Computed values

Task: estimate the rVV10 result for VMo3Se5Te3 in #156.
Answer: E_f -0.3 eV per atom

Q: What does r2SCAN meta-GGA give for Zn2SnGeAs4 in #39?
A: The E_f is -0.2 eV per atom.

Q: What does BEEF-vdW give for RhCu2Al3 in #164?
A: The elastic stiffness c33 is 276.9 GPa, the elastic stiffness c44 is 49.83 GPa, the isotropic Poisson ratio (VRH) is 0.315, the longitudinal wave speed c_L in a polycrystal is 5.856 km s⁻¹, the polycrystalline shear wave velocity is 3.046 km s⁻¹ and the Θ_D (elastic) is 425.9 K.

Task: estimate the HSE06 hybrid DFT result for RhC4N2H4Br2 in #65 (remark: doubtful: it includes the strain energy of another functional's geometry).
Answer: E_f -0.2 eV per atom

Q: What does HSE06 hybrid DFT give for Ga3Al4P6As in #160 (under biaxial strain of +2.4% in the (0001) plane)?
A: The theoretical bandgap is 2.0 eV.

Q: What does MACE-MPA-0 (machine-learned potential) give for Mg2Cd2Zn3S7 in #8?
A: The bulk modulus B is 60 GPa.

Q: What does r2SCAN meta-GGA give for Ta3NbRu2 in #2 (remark: doubtful: the cells may differ in a second way, such as a distortion that only some of them made, so their differences needn't come from the stated change)?
A: The density of states within about 0.4 eV of the Fermi energy is 0.703 states/eV per atom and the energy relative to the Amm2 ordering is -1.984 meV/atom.

Task: estimate the HSE06 hybrid DFT result for MgPbMn2Te4 in #160 (remark: not the ground state).
Answer: theoretical bandgap 1.4 eV

Q: What does DFT (PBEsol) give for Co2Ni2Cu3 in #44?
A: The bulk modulus B is 204 GPa.

Q: What does PET-OMat-S (machine-learned potential) give for Ca3FeN3 in #63?
A: The mean atomic volume is 15 Å³ per atom.

As measured, unstrained CaIrO3 (Cmcm) has a volume of 11.30 Å³/atom (100 K, diffraction).
Q: What does CHGNet 0.3.0 (machine-learned potential) give for CaIrO3 in P6322 (+1.5% biaxial strain in the (0001) plane)?
A: The mean atomic volume is 14 Å³ per atom.

Task: estimate the r2SCAN meta-GGA result for Sn3HgS4 in #215 (remark: doubtful: the cell is unstable against strain in DFT).
Answer: elastic stiffness c11 40.94 GPa, elastic stiffness c12 43.20 GPa and elastic stiffness c44 -79.82 GPa